Compound & Symmetry & experimental value & Method & Modulus of rigidity [GPa] & Modulus of elasticity in tension [GPa] \\
\hline
Ti2CS & P63/mmc & shear modulus 125 GPa (211 MAX phase), Young's modulus 290 GPa (hexagonal 211 MAX phase, ceramic, 300 K, ultrasonic echo-pulse) & r2SCAN & 141 & 339 \\
trigonal Sc$_4$Ti$_2$O$_3$N$_3$ & P$\bar{3}$m1 & - & r2SCAN & 144 & 356 \\
rhombohedral Ta$_2$O$_3$ & R$\bar{3}$ & - & r2SCAN+rVV10 & 76 & 199 \\
cubic Co$_2$GaGe & Fm$\bar{3}$m & - & r2SCAN & 57 & 154 \\
AuCu$_3$Cs$_4$Te$_{14}$Se$_2$ & P1 & - & r2SCAN+rVV10 & 11 & 27 \\
orthorhombic Be$_{15}$SiB$_2$C$_6$ & Imm2 & - & r2SCAN & 218 & 475 \\
hexagonal MoN$_2$ & P$\bar{6}$m2 & - & r2SCAN & 218 & 541 \\
rhombohedral CaCo$_3$Fe$_8$O$_{16}$ & R3m & - & r2SCAN+U & 59 & 159 \\
w-AlN & - & shear modulus 126 GPa (ceramic, hot-pressed), Young's modulus 308 GPa (298 K) & r2SCAN & 133 & 329 \\
orthorhombic TcSiO$_4$ & Cmmm & - & r2SCAN & 149 & 379 \\
Ti2GeN & P63/mmc & - & r2SCAN & 95 & 242 \\
orthorhombic NdMnAsTe & Pmmn & - & r2SCAN+rVV10 & 33 & 83 \\